First-principles data

crystal	space group	case	expt.	functional	remark	computed direct band gap [eV]
Pb2SSe	R-3m, rhombohedral	at 4.5 GPa	PbS0.5Se0.5 (alloy, Fm-3m) at ambient pressure: band gap 0.33 eV (300 K)	PBE0	doubtful: the step to a band edge, which was taken from another method's bands, may not hold here	0.984
MgS	F-43m, cubic	-	-	GW (G0W0 from PBE)	-	5.141
Ga3AlB2N6	Amm2, orthorhombic	-	-	DFT-LDA	-	2.049
beta-Si3N4	P63/m	-	Si3N4 (cubic spinel, Fd-3m): band gap 4.8 eV (powder, soft X-ray absorption and emission spectroscopy)	PBE0@PBE	-	6.666
Li3InAs2Mo2O14	P-1, triclinic	-	-	DFT (PBE)	-	2.895
SnS2	Fd-3m, cubic	-	SnS2 (CdI2 type, P-3m1): smallest direct gap 2.88 eV (single crystal, forbidden direct transitions, optical absorption)	GW (G0W0 from PBE)	-	1.975
MgZn2S2Se	P3m1	at 2 GPa	-	HSE06@PBE	-	2.825
In3GaAl3P7	R3m, rhombohedral	-	-	PBE+D3	-	1.011
SnO	Cmc21, orthorhombic	at 0.5 GPa	SnO (P4/nmm) at ambient pressure: smallest direct gap 2.27 eV	HSE06@PBE	-	2.232
GeSi5C6	P31m, trigonal	+1% (10-10) biaxial strain, out-of-plane dimension fixed	-	HSE06 hybrid DFT	-	3.224
α-AlH3	-	-	optical gap 3.72 eV (powder, UV-vis diffuse reflectance absorption edge)	DFT (PBEsol)	-	2.538
Mg2LaTaO6	R-3, rhombohedral	-	-	DFT (PBEsol)	-	4.314
B3 AlAs	-	-	smallest direct gap 3.02 eV (300 K)	PBEsol+D3	-	1.959
Cd2MgZnSe4	P2221	-	-	PBE0@PBE	-	2.863
NaLiBi2O6	R32, rhombohedral	-	-	GW (G0W0 from PBE)	-	1.246
hexagonal GaN	-	-	band gap 3.44 eV (hexagonal, 298 K)	rVV10	-	1.539
SnSi3O8	C2/m, monoclinic	-	-	LDA+U	-	3.045
Sc2GaN3	P-3m1, trigonal	-	-	HSE06 hybrid DFT	-	3.229
SnSi2	I-4m2	+1.6% biaxial strain in the (110) plane	-	HSE06 hybrid DFT	-	0.900
body-centered tetragonal ZnO	-	+1% [001] uniaxial strain	unstrained ZnO (P63mc): band gap 3.2 eV (300 K)	RPBE	-	1.106
Mg2BiSb3O12	Cmm2, orthorhombic	-	-	r2SCAN meta-GGA	-	1.157
Ga5AlAs6	Cm, monoclinic	-1.5% isotropic strain within the (001) plane	-	HSE06@PBE	-	1.183
YSi2NbO8	I-4	-	-	AM05	-	2.724
Ga2AlAs2Sb	Cm	+2.25% shear strain between [001] and [010]	-	DFT (PBEsol)	doubtful: the gap is so narrow that the bands may be crossed or inverted	0.040
AlB3N4	Imm2, orthorhombic	-	-	PBE0@PBE	-	5.031
CdI2-type HfSe2	-	-	smallest direct gap 2.02 eV (1T, reflectivity)	GW (G0W0 from LDA)	-	1.965
InGaAl2O6	Cm	-	-	HSE06@PBE	-	4.708
HfZr3S8	Pmm2, orthorhombic	-	-	HSE06@PBE	-	2.035
Ce2ZrO6	P-3m1	+1.6% biaxial strain in the (0001) plane, other dimensions held	-	HSE06 hybrid DFT	-	3.178
InAl2GaS6	R3, rhombohedral	+3.6% isotropic strain within the (11-20) plane	-	AM05	-	1.419
WMoSe2Te2	P3m1, trigonal	-	-	GW (G0W0 from PBE)	doubtful	1.587
W4Se3Te5	P3m1	-	-	HSE06@PBE	-	1.335